First-principles data

We ran rMS-RPBEl on ScAg3As2O8 in C2/m and found that its theoretical energy gap is 1.22 eV.
We ran r2SCAN+SOC on the neutral point defect In_As (next to 3 Ga and 1 In) in InGa3N2As2 in Pm (32-atom cell) and found that its density of states within about 0.4 eV of the Fermi energy is 0.160 states/eV per atom.
We ran r2SCAN-L on intermetallic Ca5Ag3 in Fmmm and found that its density of states within about 0.4 eV of the Fermi energy is 0.693 states/eV per atom.
When the neutral point defect v_Ti (site 1 of 2) in intermetallic Ti6ZnBi in P-6m2 (24-atom cell) is calculated with DFT-HSE06, the density of states within about 0.4 eV of the Fermi energy is 0.685 states/eV per atom.
When intermetallic Co5Cu in Pm is calculated with MACE-MPA-0 (machine-learned potential), the volume is 11.1 Å³/atom.
When the neutral point defect Ge_Br (5-fold site) in Ba4GeBr4 in C2/m (27-atom cell, from the pure elements) is calculated with r2SCAN+rVV10 (remark: doubtful: it includes the strain energy of another functional's geometry), the formation enthalpy is 4.76 eV.
We ran DFT-HSE06 on Ca2CoNiO2 in I-42m and found that its density of states within about 0.4 eV of the Fermi energy is 0.076 states/eV per atom, its electron spin polarization in an energy window around E_F is -87.52 % and its largest single-site spin moment (m_max) is 1.207 μB.
We ran vdW-DF2 on the (110) face of manganese rhodium antimonide (MnRhSb) in F-43m (10.6 Å film) and found that its electron work function is 4.74 eV.
We ran DFT (LDA) on a neutral In vacancy (site 1 of 2) in In3GaAl2Sb6 in P2 (24-atom cell, from the pure elements) (remark: doubtful: it includes the strain energy of another functional's geometry) and found that its formation enthalpy is 2.61 eV.
We ran DFT-r2SCAN on the point defect Zr_Ca in dicalcium cuprate in Immm (1 in 10) and found that its unit-cell parameter a is 3.204 Å, its b-axis lattice constant is 3.724 Å, its lattice constant c is 12.46 Å, its mean distance between the dopant and its 7 nearest neighbours is 2.227 Å and its relative change in mean atomic volume is -0.073 %.
As measured, BaNi2P2O8 (R-3) has an ordered moment of 2 μB (for Ni, 4.2 K, neutron diffraction). When BaNi2P2O8 in R-3 is calculated with DFT-HSE06 (remark: not the ground state), the theoretical largest energy gap near the Fermi level is 5.188 eV, the theoretical energy of the lowest unoccupied state relative to the highest occupied state is 5.188 eV and the largest single-site spin moment (m_max) is 1.733 μB.
When the point defect Fe_Ni (next to 6 Al, 2 Cu and 6 Ni) in intermetallic Ni6CuAl5 in Immm (16.7% Fe) is calculated with PBEsol+DMFT, the largest long-lived d-shell local moment in the paramagnetic state is 0.683 μB and the largest instantaneous d-shell magnetic moment is 1.772 μB.
We ran DFT-PBEsol on the point defect N_S (site 2 of 3) in lithium thiophosphate in Pmn21 (1 in 16) and found that its energy of substitution is 2.08 eV.
We ran SevenNet-0 (machine-learned potential) on the (100) face of zirconium tantalum carbide (Zr4TaC4) in I4/m (7.3 Å film) and found that its surface energy γ is 1.94 J m-2.
We ran mBEEF on the neutral point defect v_Sn (next to 3 Ge and 1 Sn) in Sn3GeSi8 in P3m1 (48-atom cell) (remark: doubtful: the moment doesn't fit the electron count, so bands are partly filled on this k-mesh) and found that its net spin magnetisation per cell is 0.736 μB and its largest single-site spin moment (m_max) is 0.075 μB.
We ran MS1 on the neutral point defect Sn_Te in SrSnSeTe in Pmm2 (32-atom cell) (remark: doubtful: the moment doesn't fit the electron count, so bands are partly filled on this k-mesh) and found that its net spin magnetisation per cell is 0.999 μB and its largest single-site spin moment (m_max) is 0.353 μB.
When the neutral point defect Sc_i in intermetallic ScNbPt2Sn2 in Pmn21 (24-atom cell) is calculated with SOGGA11-X (remark: doubtful: the moment doesn't fit the electron count, so bands are partly filled on this k-mesh), the theoretical energy of the lowest unoccupied state relative to the highest occupied state is 0.000 eV, the net spin magnetisation per cell is 0.500 μB and the largest single-site spin moment (m_max) is 0.277 μB.
When scandium aluminate perovskite is calculated with HISS, the theoretical energy gap is 7.58 eV.
When intermetallic Pt5Al in Cmmm is calculated with r2SCAN+SOC, the volume is 14.9 Å³/atom.
We ran HSE12 on Y3Fe4Ga4 in I-43m and found that its theoretical energy gap is 0.00 eV.
When the point defect In_Ca (11-fold site) in Ca3SiO in Imma (1 in 18) is calculated with r2SCAN+D4 (remark: doubtful), the net spin magnetisation per cell is 0.974 μB.
We ran r2SCAN+SOC on the (010) surface of CoAsS in Pmn21 (18.1 Å film) (remark: doubtful: it includes the strain energy of another functional's geometry) and found that its surface energy γ is 1.87 J m-2.
We ran DFT-r2SCAN on the (100) face of intermetallic Pt5Cu2Ga in Pbam (8.1 Å film) and found that its surface energy γ is 1.97 J m-2.
When the (100) face of zirconium titanium nitride (ZrTi3N4) in I4/mmm (8.6 Å film) is calculated with EV93, the electron work function is 1.90 eV.